Simulation summary

rVV10 run on PbZrSe2Te, sheet finished: E_f = -0.71 eV atom⁻¹
PET-OMat-S+D3(BJ) (machine-learned potential) run on tetragonal H2Na5P [No. 123] finished: mean atomic volume = 20.6 Å³/atom
EAM (force field) run on tetragonal Co3Fe4Pt [No. 123] finished: Voigt–Reuss–Hill shear modulus = 77.15 GPa, E_VRH = 206.6 GPa, C11 = 256.9 GPa, C12 = 189.3 GPa, C13 = 192.8 GPa, C33 = 262.0 GPa
GW (G0W0 from PBE) run on HfPbO4 [P-4m2], at 5 GPa finished: calculated electronic band gap = 0.96 eV
rSCAN run on B2 IrAl [Pm-3m] finished: ⟨v_F⟩ = 4.907 10⁵ m/s
B3LYP run on RbF [F-43m] finished: calculated minimum vertical band gap = 7.025 eV; vs observed: RbF (Fm-3m): band gap 10.3 eV
DFT-PBEsol run on orthorhombic GeHf3O8 [No. 47] finished: ρ_calc = 9.959 g cm⁻³, nearest-neighbor distance averaged over all atoms = 2.123 Å, lattice constant a = 3.510 Å, lattice constant b = 4.973 Å, c = 7.032 Å, ⟨d_NN⟩ (Ge site, 8-fold coordination) = 2.104 Å
DFT-r2SCAN run on low clinoenstatite MgO3Si, -1.6% biaxial strain in the (010) plane finished: mean atomic volume = 10.2 Å³/atom; vs observed: unstrained MgO3Si (P21/c): volume 10.45 Å³/atom (diffraction)
GFN1-xTB (tight binding) run on rhombohedral C3Ti4 [No. 166], +3% biaxial strain in the (10-10) plane (remark: doubtful: it relaxed to a cell whose proportions differ from the given one's by over 8%) finished: E_strained − E_unstrained = 6.910 meV atom⁻¹, half-trace of the in-plane stress tensor (compression negative) = 3.132 GPa
DFT-PBE run on monoclinic Cu5In3O4 [No. 12] finished: E_f = -0.47 eV atom⁻¹
PET-OMat-S (machine-learned potential) run on monoclinic PdPt3Si4 [No. 6] finished: mean atomic volume = 15.3 Å³/atom
DFT-PBEsol run on magnetite (Fe3O4) finished: mean atomic volume = 10.2 Å³/atom; vs observed: volume 10.56 Å³/atom (diffraction)
DFT-PBEsol run on RuCo2Ni2Si10 [R-3m], -2% biaxial strain in the (0001) plane finished: density of states N(E) averaged over approximately E_F ± 0.4 eV = 0.243 states/eV per atom, E_strained − E_unstrained = 11.93 meV atom⁻¹, half-trace of the in-plane stress tensor (compression negative) = -7.366 GPa
DFT-PBE run on cubic CrLiRu2 [No. 225] finished: compression modulus = 211 GPa
DFT-PBEsol run on MnPTe3, 2D form finished: density of states N(E) averaged over approximately E_F ± 0.2 eV = 0.725 states/eV per atom, spin polarization ratio near the Fermi energy = -46.08 %, maximum spin magnetic moment on a single atom = 1.819 μB
DFT (LDA) run on Al2SSe, 2D form, +1% biaxial strain in its plane finished: conduction band minimum below the vacuum level = 4.12 eV
DFT-r2SCAN run on CdCO3 [R-3c], on the lattice of FeCO3 finished: calculated electronic band gap = 4.31 eV
LAK run on rhombohedral MgOSSr [No. 160], at 4 GPa finished: calculated minimum vertical band gap = 3.346 eV
optB88-vdW run on rhombohedral ReSSe [No. 160], on the lattice of WSSe finished: density of states N(E) averaged over approximately E_F ± 0.2 eV = 1.065 states/eV per atom, ⟨v_F⟩ = 2.214 10⁵ m/s
DFT-r2SCAN run on TiOs2 [P63/mmc] finished: mean atomic volume = 15.6 Å³/atom
DFT-PBE run on BaZrAl4Ge4 [P2/m], -0.5% biaxial strain in the (001) plane finished: mean atomic volume = 22.1 Å³/atom
EAM (force field) run on cubic CoFe7 [No. 229], +2% biaxial strain in the (001) plane finished: E_strained − E_unstrained = 5.516 meV atom⁻¹, half-trace of the in-plane stress tensor (compression negative) = 3.812 GPa
rev-vdW-DF2 run on trigonal Mo2SeTe3 [No. 156], +1% biaxial strain in the (0001) plane, other dimensions held finished: calculated minimum vertical band gap = 0.733 eV
TPSS run on tetragonal CaPbTe2 [No. 123], +2.4% biaxial strain in the (001) plane finished: directionally averaged hole effective mass (harmonic mean) = 0.184 m₀, E_strained − E_unstrained = 11.08 meV atom⁻¹, half-trace of the in-plane stress tensor (compression negative) = 2.181 GPa